Crystal & Space group & Case & Functional & Remark & Result & experiment \\
\hline
Pb$_5$SSe$_2$Te$_2$ & R3m & +1.2% (0001) biaxial strain & PBEsol & - & cell length a 4.435 Å; length of lattice vector c 52.90 Å; density ρ 8.189 g/cm^3; nearest-neighbor distance averaged over all atoms 3.074 Å; shortest Se–neighbor distance in the first coordination shell 3.065 Å; distance from selenium to the furthest atom in its first coordination sphere 3.081 Å & - \\
Ca3GeS & Imma & -4.5% uniaxial strain along [010] & r2SCAN & - & cell length a 7.309 Å; cell parameter along the b axis 10.26 Å; length of lattice vector c 7.381 Å; density ρ 2.700 g/cm^3; nearest-neighbor distance averaged over all atoms 2.748 Å; shortest Ca–neighbor distance in the first coordination shell 2.700 Å & - \\
AgCuS & Cmcm & - & PBE & - & cell length a 3.973 Å; cell parameter along the b axis 6.838 Å; length of lattice vector c 8.469 Å; density ρ 5.874 g/cm^3; nearest-neighbor distance averaged over all atoms 2.330 Å; shortest Cu–neighbor distance in the first coordination shell 2.275 Å & a = 4.06, b = 6.66, c = 7.99 Å (diffraction, on the paper's own axes), density = 6.26 g/cm³ (stromeyerite) \\
Sn$_2$Ge$_3$SeTe$_4$ & Cm & - & PBEsol & - & cell length a 22.25 Å; cell parameter along the b axis 4.226 Å; length of lattice vector c 6.103 Å; density ρ 6.282 g/cm^3; nearest-neighbor distance averaged over all atoms 2.814 Å; cell angle beta (conventional cell) 105.7 degrees & - \\
YLiOTe & P3m1 & - & PBE & - & cell length a 4.055 Å; length of lattice vector c 6.047 Å; density ρ 4.617 g/cm^3; nearest-neighbor distance averaged over all atoms 2.187 Å & - \\
HfZrTiN$_3$ & Imm2 & uniaxial [100] strain of +0.8% & r2SCAN & - & cell length a 3.185 Å; cell parameter along the b axis 4.462 Å; length of lattice vector c 9.445 Å; density ρ 8.897 g/cm^3; nearest-neighbor distance averaged over all atoms 2.211 Å; shortest Zr–neighbor distance in the first coordination shell 2.231 Å & - \\
Y$_2$Ru$_3$Ni & R-3m & - & PBEsol & - & cell length a 5.181 Å; length of lattice vector c 12.84 Å; density ρ 9.008 g/cm^3; nearest-neighbor distance averaged over all atoms 2.743 Å; shortest Ni–neighbor distance in the first coordination shell 2.611 Å; distance from nickel to the furthest atom in its first coordination sphere 2.611 Å & - \\
Si$_3$N$_4$ & P6$_3$/m & p = 15 GPa, P63 before relaxation & r2SCAN & - & cell length a 7.465 Å; length of lattice vector c 2.858 Å; density ρ 3.378 g/cm^3; nearest-neighbor distance averaged over all atoms 1.702 Å; minimum distance from Si to any other atom 1.700 Å & Si3N4 (β, P63/m) at ambient pressure: a = 7.59, c = 2.9 Å, density = 3.19 g/cm³ (x-ray diffraction) \\
WMo$_3$O$_8$ & P-6m2 & uniaxial [1-100] strain of -2% & rev-vdW-DF2 & - & cell length a 2.784 Å; length of lattice vector c 20.05 Å; density ρ 7.298 g/cm^3; nearest-neighbor distance averaged over all atoms 2.021 Å; shortest W–neighbor distance in the first coordination shell 2.029 Å; distance from tungsten to the furthest atom in its first coordination sphere 2.049 Å & - \\
Ti$_3$PtSi$_4$ & P2$_1$/m & uniaxial [100] strain of -1.2% & PBE & - & cell length a 6.633 Å; cell parameter along the b axis 3.734 Å; length of lattice vector c 9.665 Å; density ρ 6.262 g/cm^3; nearest-neighbor distance averaged over all atoms 2.491 Å; shortest Ti–neighbor distance in the first coordination shell 2.504 Å & - \\
Ge$_2$SbAlTe$_5$ & P3m1 & - & rev-vdW-DF2 & - & cell length a 4.184 Å; length of lattice vector c 16.86 Å; density ρ 6.053 g/cm^3; nearest-neighbor distance averaged over all atoms 2.910 Å; shortest Te–neighbor distance in the first coordination shell 2.789 Å; distance from tellurium to the furthest atom in its first coordination sphere 3.231 Å & - \\
BaPbSn$_2$S$_4$ & C2/m & +0.5% (010) biaxial strain & PBEsol & - & cell length a 13.95 Å; cell parameter along the b axis 4.190 Å; length of lattice vector c 7.438 Å; density ρ 5.522 g/cm^3; nearest-neighbor distance averaged over all atoms 2.853 Å; shortest Pb–neighbor distance in the first coordination shell 2.955 Å & - \\
Ag2PbSnS4 & C2/m & -1.6% uniaxial strain along [100] & PBEsol & - & cell length a 12.28 Å; cell parameter along the b axis 3.893 Å; length of lattice vector c 6.845 Å; density ρ 6.926 g/cm^3; nearest-neighbor distance averaged over all atoms 2.666 Å; shortest Ag–neighbor distance in the first coordination shell 2.619 Å & - \\
MgZn$_3$O$_4$ & Amm2 & uniaxial [100] strain of +1% & PBEsol & - & cell length a 3.296 Å; cell parameter along the b axis 7.759 Å; length of lattice vector c 7.754 Å; density ρ 4.763 g/cm^3; nearest-neighbor distance averaged over all atoms 1.947 Å; shortest Zn–neighbor distance in the first coordination shell 1.942 Å & - \\
HfZrS$_4$ & P-3m1 & uniaxial [1-100] strain of -0.8% & PBE+D3(BJ) & - & cell length a 3.596 Å; length of lattice vector c 11.49 Å; density ρ 5.114 g/cm^3; nearest-neighbor distance averaged over all atoms 2.540 Å; shortest Zr–neighbor distance in the first coordination shell 2.547 Å; distance from zirconium to the furthest atom in its first coordination sphere 2.553 Å & - \\
MgNi3Mn4O12 & Im-3 & - & PBE+U & - & cell length a 7.283 Å & - \\
Mg$_3$H$_4$Se$_5$ & P-3m1 & P = 2 GPa & PBE+D3(BJ) & - & cell length a 4.004 Å; length of lattice vector c 14.60 Å; density ρ 3.865 g/cm^3; nearest-neighbor distance averaged over all atoms 1.879 Å; shortest Mg–neighbor distance in the first coordination shell 2.636 Å; distance from magnesium to the furthest atom in its first coordination sphere 2.779 Å & - \\
SnGe$_7$Se$_8$ & Cm & - & rev-vdW-DF2 & - & cell length a 8.845 Å; cell parameter along the b axis 7.846 Å; length of lattice vector c 11.07 Å; density ρ 5.442 g/cm^3; nearest-neighbor distance averaged over all atoms 2.600 Å; cell angle beta (conventional cell) 90.11 degrees & - \\
HfZrNbN$_3$ & Imm2 & - & PBE & - & cell length a 3.195 Å; cell parameter along the b axis 4.498 Å; length of lattice vector c 9.624 Å; density ρ 9.717 g/cm^3; nearest-neighbor distance averaged over all atoms 2.237 Å; shortest Hf–neighbor distance in the first coordination shell 2.215 Å & - \\
GeSi$_2$N$_4$ & Cc & -1% (001) biaxial strain & PBEsol & - & cell length a 6.496 Å; cell parameter along the b axis 9.266 Å; length of lattice vector c 5.710 Å; density ρ 4.336 g/cm^3; nearest-neighbor distance averaged over all atoms 1.751 Å; shortest Ge–neighbor distance in the first coordination shell 1.823 Å & - \\
L11 PtPd & - & - & PBEsol & - & cell length a 2.747 Å; length of lattice vector c 13.53 Å; density ρ 17.00 g/cm^3; nearest-neighbor distance averaged over all atoms 2.747 Å; shortest Pt–neighbor distance in the first coordination shell 2.747 Å; distance from platinum to the furthest atom in its first coordination sphere 2.756 Å & - \\
CoNi$_2$Si$_6$ & P-3m1 & - & PBEsol & - & cell length a 3.783 Å; length of lattice vector c 9.240 Å; density ρ 5.000 g/cm^3; nearest-neighbor distance averaged over all atoms 2.292 Å & - \\
Ba2TiSnO6 & Pmm2 & +0.8% uniaxial strain along [001] & r2SCAN & - & cell length a 4.061 Å; cell parameter along the b axis 8.081 Å; length of lattice vector c 4.154 Å; density ρ 6.543 g/cm^3; nearest-neighbor distance averaged over all atoms 2.140 Å; shortest Ti–neighbor distance in the first coordination shell 1.834 Å & - \\
Sr$_2$TiMnO$_6$ & Fm-3m & - & PBEsol & not the ground state & cell length a 7.665 Å; density ρ 5.516 g/cm^3; nearest-neighbor distance averaged over all atoms 2.058 Å & - \\